First-principles data

[r2SCAN+rVV10] BaS5Th2 (P21/c, No. 14): lattice thermal conductivity in its best direction at 300 K by the Boltzmann equation in r2SCAN = 2.39 W/(m K)
[r2SCAN, from the optical spectrum] beta-AuTi3: plasma energy of the free electrons = 2.64 eV
[r²SCAN] NbTi3 (Pmmn, No. 59): density = 5.63 g/cm³, energy above competing phases = 70 meV/atom, cohesive energy = 5.05 eV/atom, states at Fermi level = 1.14 per eV per atom
[G0W0 from r2SCAN] Li2Se4SiSr (I-42m, No. 121): theoretical excess of the least direct gap over the band gap by G0W0, before the exciton = 0.00 eV
[r²SCAN] Y2AsS (R-3m), wavelength: 633, thickness: 10: contrast of the reflectance between polarisations at 633 nm = 5 points
[r2SCAN+rVV10] tungsten(IV) chloride (WCl4) (C2/m, No. 12), (0 0 1) surface: surface energy = 0.1 J/m2
[GGA-PBEsol] O4Pd2Pr (I41/a, No. 88): volume = 12 Å³/atom
[r²SCAN] AlMoZr (Amm2, No. 38): volume = 18 Å³/atom
[optB86b-vdW] TlSe-type In0.5Ga0.5Te (I4/mcm, No. 140): density = 6.14 g/cm³, energy above competing phases = 14 meV/atom, states at Fermi level = 0.09 per eV per atom
[r2SCAN+U] ilmenite-type sodium manganese trichloride: bulk modulus = 31 GPa
[r2SCAN+rVV10] rock-salt PrN (Fm-3m): volume = 18 Å³/atom; vs measured: volume 17.07 Å³/atom (diffraction)
[r²SCAN] BFeTa (P-62m, No. 189): shear modulus = 186 GPa, Young's modulus = 452 GPa